DFT results

Hf₂Se₃S₃ in #6 | r2SCAN+D4 | mean atomic volume 22.7 Å^3/atom
K₂SiAs₂ in #72 | r2SCAN+rVV10 | formation enthalpy -0.58 eV/atom
Bi3O2S3 in I4/mmm | Meep, on r2SCAN+rVV10 with the gap of HSE06 | polarization extinction ratio (PER) of the wire grid at 248 nm 42.7 dB | WGP transmission T (λ = 248 nm) 40 %
TaSiAs in #129 | r2SCAN, for the best-conducting or the mean polarisation (remark: above a zero of ε1 at 0.67 eV that is too damped to count) | lowest plasmon energy (best-conducting or mean polarization) 21.03 eV
Ca₃Ni₈Pt in #166 | PBEsol | shear modulus of elasticity 58 GPa | Young's modulus 151 GPa
GdIrIn in P-62m | Meep, on r2SCAN | contrast for dense lines and spaces on the mask 94.7 % | mask's best-focus shift between two pitches 8.7 nm
CuMnTiS₄ in #74 | r²SCAN | mean atomic volume 17.8 Å^3/atom
B20 RuGe | r2SCAN0 | static k value 35.5
Cs₂NaSbBr₆ (111) surface in #225 | r2SCAN+rVV10 (remark: may be polar) | surface energy γ 0.32 J m⁻²
Hf₃TaC₄ (011̄8) surface in #166 | r²SCAN | surface energy γ 1.76 J m⁻²
Sr2Mg16In in Cm, spin-orbit: if heavy | anisotropic Eliashberg theory in r2SCAN | anisotropic Eliashberg Tc (r2SCAN, with any spin-orbit correction) 0.0 K
NdZnAsO in #129 | HSE06 (remark: 4f levels left out) | calculated smallest valence-to-conduction band separation at the same k-point 1.61 eV; vs measured: band gap = 1.9 eV (optical)
SiSeS in C2/m, temperature: 300 | self-consistent phonons (a learned potential corrected by r2SCAN+rVV10, on DFT's structure as the potential relaxed it when warm) | dynamical stabilization temperature (SCPH, r2SCAN-corrected potential) 0.0 K | SCPH anharmonicity σ at T = 300 K excluding zero-point fluctuations (interatomic potential corrected to the r2SCAN level) 0.21
AgAl₃As₂Se₂ in #115 | HSE06 | calculated band-gap energy 2.06 eV
tavorite-type Fe(SO₄)F in #15 | r2SCAN+U | bulk modulus B0 65 GPa
Al₄V₂O₉ in #165 | HSE06 | calculated smallest valence-to-conduction band separation at the same k-point 2.69 eV